When AgBiS2 (I41/amd) is calculated with PBEsol, the average volume per atom is 21.4 Å³/atom. Measurements on AgBiS2 (P-3m1) find a volume of 22.79 Å³/atom (diffraction).